Computed values

- AgCl₂Cs (R3̄m): DFT (r2SCAN) net magnetization 0.00 μB/atom
- C₂Na₂Pd (P3̄m1): DD-r2SCANH with spin-orbit coupling calculated energy gap 1.75 eV [measured: smallest direct gap = 2.09 eV (powder, diffuse reflectance)]
- Cu₅Na₂S₅ (P6̄m2): DFT (r2SCAN) D_calc 4.27 g cm⁻³, decomposition energy ΔE_d (compound minus competing phases) 26 meV atom⁻¹, cohesive energy of the solid 3.59 eV atom⁻¹, electronic DOS g(E_F) 0.22 per eV per atom
- CsSe₆U₂ (Immm): DFT (PBE) heat of formation -1.09 eV atom⁻¹
- Br₂H₂Si (Aea2): r2SCAN+D4 crystal lattice energy 35.6 kJ mol⁻¹
- Ca2LaLuO5 (R3m): DFT (r2SCAN) calculated energy gap 3.93 eV
- B3 CaTe: DFT (PBE) D_calc 3.11 g cm⁻³, decomposition energy ΔE_d (compound minus competing phases) 244 meV atom⁻¹, cohesive energy of the solid 3.57 eV atom⁻¹ [measured: CaTe (B1, Fm-3m): density = 4.33 g/cm³; CaTe (Fm-3m): cohesive energy = 662 kJ/mol, or 3.43 eV per atom (heats of formation)]
- F₄SrZn (I4₁/a): DFT (PBE) net magnetization 0.00 μB/atom
- I₃Nb (Pmmn), no spin: r2SCAN+D4 D_calc 5.42 g cm⁻³, electronic DOS g(E_F) 1.017 per eV per atom
- Au₃Cs₃Sb₂ (Cmcm): HSE06 with spin-orbit coupling calculated energy gap 1.71 eV
- CoIn₅Sr (P4/mmm): DFT (r2SCAN) volume per atom 23.7 Å^3/atom
- As₂LiY (P4/nmm): DFT (PBE) net magnetization 0.00 μB/atom
- CrF₃Na₄O₂ (P2₁/m): r2SCAN+rVV10 maximum magnetic moment on an individual atom 2.39 μ_B, magnetic polarization J 0.00 T, energy advantage of parallel spin alignment over the best alternative arrangement -12 meV per magnetic atom
- Fe₆GaZn (P6̄m2): DFT (r2SCAN) volume per atom 12.2 Å^3/atom
- Mg2TaN3 (C2/c): hybrid DFT (HSE06) volume per atom 12.2 Å^3/atom
- NaFe2F6 (P1), start: HSE06: DFT (HSE06) bandgap of the HSE06 calculation used as input to G0W0 1.66 eV
- B₂F₂Li₂Mg (R3m): DFT (PBE) volume per atom 9.9 Å^3/atom
- InKS₂ (I4̄2d): DFT (PBE) volume per atom 30.3 Å^3/atom [measured: InKS2 (C2/c): volume = 27.91 Å³/atom (diffraction)]
- LaLi₃O₃ (R3̄): HSEsol volume per atom 12.1 Å^3/atom
- Al₂Ir₃Sc (P3̄m1): DFT (r2SCAN) bulk modulus 223 GPa
- ZrFe4As2 (P42/mnm), u: 6.6, double counting: fixed, kelvin: 600: PBEsol+DMFT at 600 K with U = 6.6 eV and a fixed double counting, paramagnetic calculated paramagnetic-phase band gap from dynamical mean-field theory 0.0 eV, DMFT mass renormalization 2.0, DMFT Sommerfeld coefficient per mole of formula units 53.6 mJ/(mol K²), largest PM-state long-lived site magnetic moment along one axis calculated with DMFT 0.8 μ_B, maximum root-mean-square z component of the instantaneous local moment in DMFT 1.93 μ_B
- AgLi₂Sb (F4̄3m): hybrid DFT (HSE06) net magnetization 0.00 μB/atom
- Cl₂S₈VW₄ (P3m1): r2SCAN+rVV10 heat of formation -1.06 eV atom⁻¹
- Eu₂O₄Si (C2/m): r2SCAN+rVV10 D_calc 6.88 g cm⁻³, decomposition energy ΔE_d (compound minus competing phases) -42 meV atom⁻¹, cohesive energy of the solid 6.28 eV atom⁻¹ [measured: Eu2O4Si (monoclinic, P21/c): density = 6.67 g/cm³ (single crystal, 293 K)]